GeSn<sub>5</sub> (space group P3m1) | PET-OMat-S (machine-learned potential) | enthalpy of formation 0.0 eV atom⁻¹
ReMo<sub>2</sub>TiS<sub>8</sub> (space group Imm2), -0.5% uniaxial strain along [100] | GFN1-xTB (tight binding) (remark: doubtful: it relaxed to a cell whose proportions differ from the given one's by over 8%) | average DOS within approximately ±0.4 eV of the Fermi level 0.274 states/eV per atom | strain energy E<sub>s</sub> 0.166 meV/atom | longitudinal stress in uniaxial tension (+) or compression (−) -0.611 GPa
Al₄TeSeS₂ (space group P3m1) | PET-OMat-S+D3(BJ) (machine-learned potential) | enthalpy of formation -0.6 eV atom⁻¹
CoCu3Al5 (space group P2/m), at 6 GPa | PBE | total magnetic moment per atom 0.0 Bohr magnetons per atom
ZrSi (space group Cmmm), on the lattice of TiSi | r2SCAN | average DOS within approximately ±0.2 eV of the Fermi level 0.318 states/eV per atom
MnSe (manganese selenide) (space group I-4m2), -2% biaxial strain in the (110) plane | LDA | cell volume per atom 21 A^3/atom [measured: unstrained MnSe (P63mc): volume = 24.70 Å³/atom (diffraction)]
Hf<sub>3</sub>CN<sub>2</sub> (space group P-3m1), -2% uniaxial strain along [0001] | LDA | calculated VBM–CBM gap 0.0 eV
CdIn2SiO6 (space group P4/mmm) | LDA | average DOS within approximately ±0.2 eV of the Fermi level 0.206 states/eV per atom
AlTa<sub>3</sub>C<sub>2</sub> MAX phase, +2% uniaxial strain along [0001], other dimensions held | rev-vdW-DF2 | average DOS within approximately ±0.4 eV of the Fermi level 0.196 states/eV per atom
HgCdSTe (space group P4/mmm), at 3 GPa | RPBE | cell volume per atom 24 A^3/atom
ZrCoLa<sub>2</sub>O<sub>6</sub> (space group Fm-3m) | PBE (remark: not the ground state) | density 6.578 g/cc
alpha-lithium gallate, +2.4% uniaxial strain along [11-20] | PBEsol | unit-cell parameter c 14.39 Å | density 5.027 g/cc | nearest-neighbor distance averaged over all atoms 2.016 Å | shortest O nearest-neighbour distance 1.985 Å | distance from O to its farthest first-shell neighbor 2.171 Å | average lateral strain -0.517 % [measured: unstrained LiGaO2 (R-3m): a = 2.911, c = 14.466 Å (powder); unstrained LiGaO2 (orthorhombic, class 2mm, Pna21): density = 4.19 g/cm³]
Ag<sub>2</sub>EuTe<sub>2</sub> (space group Pnma) | PBE+U | lattice constant a 11.01 Å | unit-cell edge length b 4.577 Å | unit-cell parameter c 11.51 Å
Al<sub>4</sub>PAsSb<sub>2</sub> (space group Pm), on the lattice of Ga4PAsSb2 | HSE06+D3(BJ) | calculated minimum direct band gap 1.466 eV
Be<sub>5</sub>CdSe<sub>6</sub> (space group P3m1) | WC | electron effective mass 0.33 mₑ
AuMg3 (space group P63/mmc) | PBE+D3(BJ) | cell volume per atom 18 A^3/atom [measured: volume = 19.72 Å³/atom (diffraction)]